Computed values

SnGeSeTe (space group P2<sub>1</sub>/m, No. 11); DD-PBE0 (remark: doubtful: the step to a band edge, which was taken from another method's bands, may not hold here); computed E<sub>g</sub> (direct): 0.678 eV
Cd<sub>4</sub>S<sub>3</sub>Se (space group Cm, No. 8); r2SCAN+D3(BJ); average high-frequency dielectric constant: 5.647; long-wavelength index of refraction (isotropic average): 2.376; vs observed: CdSe0.25S0.75 (alloy, P63mc): refractive index 2.32 (film, transmission)
ZrAuGa2 (space group P4/mmm); DFT-HSE06; bulk modulus B<sub>0</sub>: 124 GPa
TiInAlZnO<sub>6</sub> (space group R3, No. 146); LDA+U; elastic stiffness c33: 303.3 GPa; elastic stiffness c44: 67.31 GPa; highest Γ-point phonon frequency of the simulation cell: 695.6 cm^-1; ΔE<sub>mix</sub> vs. R3 ZnIn<sub>2</sub>TiO<sub>6</sub> and R3 ZnAl<sub>2</sub>TiO<sub>6</sub>: 28.14 meV atom⁻¹; Poisson's ratio (Hill): 0.340; longitudinal sound velocity v<sub>l</sub> (polycrystalline): 7.241 km/s
Rh<sub>3</sub>V (space group P6<sub>3</sub>/mmc, No. 194); DFT-HSE06; computed band gap: 0.0 eV
GeSi<sub>3</sub> (space group Pmmn, No. 59), +3% biaxial (001) strain at constant perpendicular cell length; DFT-HSE06; computed E<sub>g</sub> (direct): 1.108 eV
SnGe5P6 (space group Cm), at 6 GPa; r2SCAN+D3(BJ); electronic density of states near the Fermi level (within about 0.4 eV): 0.089 states/eV per atom
Sr<sub>2</sub>BN<sub>2</sub>I (space group R-3m, No. 166); DFT-r2SCAN; formation energy from the elements: -1.6 eV/atom
ZrV3N4 (space group I4/mmm); DFT-PBEsol; electronic density of states near the Fermi level (within about 0.2 eV): 0.835 states/eV per atom
Ti<sub>6</sub>Si<sub>2</sub>C (space group P-62m, No. 189); DFT-HSE06; computed band gap: 0.0 eV
SiC (space group Imm2), +2.25% biaxial strain in the (010) plane; GFN1-xTB (tight binding); energy relative to the unstrained structure: 14.69 meV atom⁻¹; average in-plane stress (tensile positive): 8.728 GPa
Y<sub>4</sub>Ba<sub>3</sub>O<sub>9</sub> (space group R3, No. 146); rSCAN (remark: doubtful: it includes the strain energy of another functional's geometry); formation energy from the elements: -3.5 eV/atom
In<sub>2</sub>SeMoO<sub>8</sub> (space group Cmmm, No. 65); DFT-PBEsol; bulk modulus B<sub>0</sub>: 157 GPa
ZrWSi<sub>2</sub> (space group P2<sub>1</sub>/m, No. 11); DFT-PBEsol (remark: without LO-TO splitting); top zone-centre optical mode: 444 cm^-1
BaSrZnSb2 (space group Cmc2_1); B1WC; computed E<sub>g</sub> (direct): 1.040 eV
Ga<sub>3</sub>Sc<sub>2</sub>La (space group P4/mmm, No. 123), +1.6% biaxial (001) strain at constant perpendicular cell length; DFT-PBEsol (remark: without LO-TO splitting); top zone-centre optical mode: 219 cm^-1
In<sub>2</sub>Au<sub>2</sub>Sb (space group P-3m1, No. 164), uniaxial ε_[11-20] = -4.5%, ε<sub>⊥</sub> = 0; PET-OMAD-S (machine-learned potential); energy relative to the unstrained structure: 12.42 meV atom⁻¹; axial stress under uniaxial loading (tensile positive): -3.885 GPa
PdPtTa<sub>2</sub> (space group Cmmm, No. 65); HISS; computed band gap: 0.0 eV
Rb<sub>2</sub>PoCl<sub>6</sub> (space group I4/m, No. 87); SG4; effective mass of electrons: 0.88 mₑ
AlGaBSb<sub>3</sub> (space group Imm2, No. 44); DFT (LDA); polycrystalline transverse sound velocity: 2.777 km/s; Debye temperature from elastic constants: 316.8 K
Cs2Na2HfTe4 (space group C222); rev-vdW-DF2; computed band gap: 2.0 eV
La<sub>2</sub>O<sub>2</sub>ClI (space group P4mm, No. 99); DFT-PBEsol; atomic volume: 22 Å³ per atom
AlCdAgSe<sub>3</sub> (space group Cm, No. 8); DFT-PBEsol; Debye temperature from elastic constants: 201.3 K
GaIr<sub>2</sub>Zr (space group I4/mmm, No. 139), keeping the TiIr<sub>2</sub>Ga lattice; DFT-r2SCAN; lowest zone-center optical phonon frequency (negative if imaginary): 151.9 cm^-1; ab-plane electron-phonon resistivity at room temperature: 40.09 micro-ohm cm; c-axis electron-phonon resistivity at room temperature: 3.983 micro-ohm cm; electron-phonon coupling constant λ: 0.236; 300 K electron mean free path: 17.75 nm